DFT (PBEsol) gives cubic NiCu [No. 221] a volume of 10.8 Å^3/atom.
PW91 predicts that Cd2TeSe [P-4m2] has a volume of 32.5 Å^3/atom.
DFT (PBE) gives tetragonal Sr<sub>2</sub>HfTiO<sub>6</sub> [No. 87] a volume of 13.1 Å^3/atom.
GFN1-xTB (tight binding) predicts that B2NAs [R3m] has a volume of 9.7 Å^3/atom.
PBE+D3(BJ) predicts that cubic ordered Al<sub>0.25</sub>Ga<sub>0.75</sub>P [No. 215] has a volume of 20.5 Å^3/atom.
r2SCAN meta-GGA predicts that trigonal InAl<sub>2</sub>P<sub>3</sub> [No. 156] has a volume of 22.2 Å^3/atom.
r2SCAN+rVV10 gives trigonal SnO<sub>2</sub> [No. 154] a volume of 15.4 Å^3/atom. In experiments on SnO2 (P42/mnm), the volume is 11.92 Å³/atom (diffraction).
SevenNet-l3i5 (machine-learned potential) gives trigonal B<sub>2</sub>AlAsSb<sub>2</sub> [No. 156] a volume of 19.7 Å^3/atom.
optB88-vdW gives BN [Fmm2] a volume of 9.1 Å^3/atom. In the lab, BN (F-43m) shows a volume of 5.91 Å³/atom (diffraction).
MACE-MPA-0+D3(BJ) (machine-learned potential) gives Mg5ZnO6 [P-4m2] a volume of 14.6 Å^3/atom.
DFT (PBE) gives InGaAlAs3 [P3m1] a volume of 25.6 Å^3/atom.
DFT (PBE) gives tetragonal SrFe<sub>2</sub>As<sub>2</sub> [No. 139] (remark: doubtful) a volume of 18.3 Å^3/atom. Measurements on it find a volume of 19.04 Å³/atom (diffraction).
SevenNet-0 (machine-learned potential) predicts that tetragonal ordered Hf<sub>0.5</sub>Zr<sub>0.5</sub>O<sub>2</sub> [No. 115] has a volume of 11.5 Å^3/atom.
PET-OMat-S+D3(BJ) (machine-learned potential) gives TaVO5 [P21/m] a volume of 13.1 Å^3/atom. Experiment gives TaVO5 (Pnma) a volume of 16.19 Å³/atom (diffraction).
PET-OMat-S (machine-learned potential) gives LiIrGa2 [Fm-3m] a volume of 14.2 Å^3/atom. Experiment gives LiIrGa2 (Fm-3m) a volume of 13.53 Å³/atom (diffraction).
PET-OMat-S (machine-learned potential) gives trigonal Al<sub>3</sub>PAs<sub>2</sub> [No. 156] a volume of 22.6 Å^3/atom.
EAM (force field) gives rhombohedral NiAl<sub>6</sub> [No. 166] a volume of 15.9 Å^3/atom.
PBE+D3(BJ) gives monoclinic BiNbS<sub>2</sub>Se<sub>2</sub> [No. 6] a volume of 24.2 Å^3/atom.
Stillinger-Weber (force field) predicts that trigonal ZnCd<sub>2</sub>Se<sub>2</sub>Te [No. 156] has a volume of 27.9 Å^3/atom.
DFT-LDA gives β-Si<sub>3</sub>N<sub>4</sub> a volume of 10.3 Å^3/atom. When it is measured, the volume is 10.39 Å³/atom (150 K, diffraction).
MACE-MPA-0 (machine-learned potential) predicts that tetragonal VHf<sub>2</sub>NbO<sub>8</sub> [No. 82] has a volume of 11.0 Å^3/atom.
Vashishta (force field) predicts that alpha-cristobalite SiO<sub>2</sub> [No. 96] has a volume of 13.5 Å^3/atom. In experiments on SiO2 (P43212), the volume is 14.35 Å³/atom (diffraction).
DFT (PBE) predicts that cubic K<sub>2</sub>WCl<sub>6</sub> [No. 225] has a volume of 27.3 Å^3/atom.
DFT (PBE) predicts that VMoNi4 [C2/m] has a volume of 11.9 Å^3/atom.